DFT results

Q: What does LDA give for K<sub>2</sub>PBr<sub>5</sub> [C2]?
A: The calculated smallest direct gap is 2.141 eV.

Q: What does r²SCAN+rVV10 give for Mg5Sn3Se8 [R-3m]?
A: The calculated smallest direct gap is 1.124 eV.

Q: What does N12-SX give for SnPb4S2Te3 [Cm]?
A: The calculated smallest direct gap is 0.777 eV.

Q: What does LC-ωPBE+SOC give for Ga<sub>7</sub>P<sub>2</sub>As<sub>2</sub>Sb<sub>3</sub> [I-4m2]?
A: The calculated smallest direct gap is 4.822 eV.

Q: What does HISS give for orthorhombic tridymite (SiO<sub>2</sub>) [C222<sub>1</sub>] (+2% biaxial strain in the (100) plane)?
A: The calculated smallest direct gap is 8.213 eV.
In the lab, unstrained SiO2 (P42/mnm) shows an optical gap of 8.75 eV (single crystal, 290 K, optical absorption threshold).

Q: What does LDA give for beta-GaSe [P6<sub>3</sub>/mmc] (at 1 GPa)?
A: The calculated smallest direct gap is 0.741 eV.
In the lab, GaSe (P63/mmc) at ambient pressure shows a smallest direct gap of 1.97 eV (powder, diffuse reflectance).

Q: What does r2SCAN give for BiAuF<sub>4</sub> [I4<sub>1</sub>/amd]?
A: The calculated smallest direct gap is 2.148 eV.

Q: What does GW (G₀W₀@r²SCAN) give for 3R-MoTe2 [R3m] (+3% biaxial strain in the (0001) plane)?
A: The calculated smallest direct gap is 1.151 eV.
As measured, MoTe2 (P63/mmc) has a smallest direct gap of 1.06 eV (roughly, as the A exciton's energy, at an unstated temperature, by spectroscopic ellipsometry, on exfoliated multilayer flakes).

Q: What does mTASK give for ZrRuIrAl [F-43m]?
A: The calculated smallest direct gap is 0.423 eV.

Task: estimate the LDA result for As<sub>2</sub>SiO<sub>5</sub> [Cmc2<sub>1</sub>].
Answer: calculated smallest direct gap 3.374 eV

Q: What does DD-r²SCANH give for HfGeO<sub>4</sub> [Cmmm]?
A: The calculated smallest direct gap is 4.208 eV.

Q: What does HSE06 give for AgSO3 [P21/m] (remark: doubtful: this method may have relaxed the cell to another structure than the given one)?
A: The calculated smallest direct gap is 3.481 eV.

Q: What does HSE06 give for Ba3In4O9 [R-3]?
A: The calculated smallest direct gap is 3.085 eV.

Q: What does HSE06 give for ZnInGaTe2S2 [P1]?
A: The calculated smallest direct gap is 1.949 eV.

Q: What does HSE06 give for ZrCaF<sub>6</sub> [R-3]?
A: The calculated smallest direct gap is 9.255 eV.

Q: What does HSE06 give for HgCu<sub>2</sub>Cl<sub>2</sub>Br<sub>2</sub> [C2]?
A: The calculated smallest direct gap is 1.706 eV.